Computed values

As measured, bulk AsGa (zincblende, F-43m) has a band gap of 1.4 eV. Within PBE0@PBE, cubic AsGa(110) surface (thickness t = 16.3 Å) is found to have a calculated smallest direct gap of 1.932 eV.
BaH2(001) surface in Pnma (thickness t = 15.5 Å) was studied in HSEsol, where its calculated smallest direct gap equals 3.443 eV.
In experiments on BN (hexagonal (layered), P63/mmc), the smallest direct gap is 6.42 eV (film, 300 K, photocurrent excitation spectroscopy). Within HSE06@PBE, c-BN(110) surface (thickness t = 15.3 Å) is found to have a calculated smallest direct gap of 4.628 eV.
Within HSE06@PBE, Al6As3P2Sb(010) surface in Cm (thickness t = 6.1 Å) is found to have a calculated smallest direct gap of 1.867 eV.
A free-standing 2D crystal of Bi2S6SbY in Cm (N = 2 layers) was studied in HSE06@PBE, where its calculated smallest direct gap equals 1.690 eV.
Within PBEsol, ordered Cd0.75Zn0.25Se(11-20) surface in P3m1 (thickness t = 10.5 Å) is found to have a calculated smallest direct gap of 1.436 eV.
In experiments on Cd0.5Zn0.5S0.5Se0.5 (wurtzite, P63mc), the band gap is 2.45 eV (film, 300 K, optical transmission). ordered Cd0.5Zn0.5S0.5Se0.5(11-20) surface in P3m1 (thickness t = 4.1 Å) was studied in r2SCAN, where its calculated smallest direct gap equals 2.922 eV.
In the lab, Cd0.5Zn0.5Se (alloy, F-43m) shows a band gap of 2.1 eV (experimental value quoted from Adachi's 2009 compilation). Within PBE, ordered Cd0.5Zn0.5Se in P3m1 is found to have a calculated smallest direct gap of 1.083 eV.
As measured, bulk MoSe2 (P63/mmc) has a smallest direct gap of 1.55 eV (single crystal, 300 K, A exciton transition energy, exciton binding not added, piezoreflectance). A free-standing 2D crystal of 3R-MoSe2 in R3m (N = 3 layers) was studied in LDA, where its calculated smallest direct gap equals 1.411 eV.
Within RPBE+D3, ordered In0.5Al0.5P0.5As0.5(11-20) surface in R3m (thickness t = 4.1 Å) is found to have a calculated smallest direct gap of 2.045 eV.
In the lab, GaTe0.5Se0.5 (alloy, monoclinic, C2/m) shows a band gap of 1.8 eV (nanostructure, photoluminescence). A free-standing 2D crystal of ordered GaTe0.5Se0.5 in P63mc (1L) was studied in LDA, where its calculated smallest direct gap equals 1.224 eV.
AlScGaN3 in I4mm was studied in optB88-vdW, where its calculated smallest direct gap equals 0.858 eV.
BGaN2(11-20) surface in R3m (thickness t = 5.8 Å) was studied in HSE06@PBE, where its calculated smallest direct gap equals 3.602 eV.
BiBrCdO2(010) surface in P21/m (thickness t = 6.3 Å) was studied in PBE, where its calculated smallest direct gap equals 2.968 eV.
ordered Ge0.5Si0.5O2 in C2221 was studied in HSE06, where its calculated smallest direct gap equals 5.958 eV.
ordered Ga0.8Al0.2As0.8Sb0.2 in Cm was studied in r2SCAN, where its calculated smallest direct gap equals 0.836 eV.
Within PBEsol, InO4ScZn in R3m is found to have a calculated smallest direct gap of 1.795 eV.
In the lab, bulk BaSe (NaCl structure, Fm-3m) shows a smallest direct gap of 3.66 eV (2 K, at X). Within PBE+D3, rock-salt BaSe(001) surface (thickness t = 13.3 Å) is found to have a calculated smallest direct gap of 1.972 eV.
HfSSe in P3m1 was studied in RPBE, where its calculated smallest direct gap equals 1.625 eV.
Measurements on bulk I2Pb (4-layer polytype, P63mc) find a band gap of 2.56 eV (4.2 K). A free-standing 2D crystal of I2Pb in P63mc (N = 3 layers) was studied in HSE06@PBE, where its calculated smallest direct gap equals 2.964 eV.
AlO4P(100) surface in I-4 (thickness t = 5.1 Å) was studied in PBEsol, where its calculated smallest direct gap equals 5.707 eV.
The (010) surface of HfZrO4 in Cmmm (10.4 Å film) was studied in PBEsol, where its calculated smallest direct gap equals 2.959 eV.
A sheet of CaCdI4 in P2/m (2 layers) was studied in r²SCAN+rVV10, where its calculated smallest direct gap equals 2.973 eV.
CdSSe2Zn2(010) surface in Cm (thickness t = 4.1 Å) was studied in PBE, where its calculated smallest direct gap equals 2.281 eV.
Within r2SCAN, PbSb2O6-type CaO6Sb2(11-20) surface (thickness t = 10.6 Å) is found to have a calculated smallest direct gap of 2.509 eV.
ordered Sb2S1.5Te1.5 in Cm was studied in HSE06@PBE (remark: doubtful: the gap is so narrow that the bands may be crossed or inverted), where its calculated smallest direct gap equals 0.108 eV.
Within HSE06, a free-standing 2D crystal of ordered ZrSe1.5S0.5 in Cm (1L) is found to have a calculated smallest direct gap of 1.199 eV.
Experimentally, bulk RbBr (Fm-3m) has a band gap of 7.2 eV. The (001) surface of rock-salt RbBr in Fm-3m (13.6 Å film) was studied in PBEsol, where its calculated smallest direct gap equals 4.258 eV.
Within PBE, ordered Sn0.5Si0.5O2(010) surface in Cmmm (thickness t = 6.4 Å) is found to have a calculated smallest direct gap of 1.685 eV.
Within HSE03, the (110) surface of Li3As in Fm-3m (15.2 Å film) is found to have a calculated smallest direct gap of 1.588 eV.
In the lab, CdI2 (P63mc) shows a smallest direct gap of 3.8 eV (at an unstated temperature, by optical reflectivity, on a single crystal). A free-standing 2D crystal of 24H-CdI2 (N = 4 layers) was studied in PBE0@PBE, where its calculated smallest direct gap equals 4.128 eV.
AlGa2P3(100) surface in Imm2 (thickness t = 5.8 Å) was studied in HSE06@PBE, where its calculated smallest direct gap equals 1.435 eV.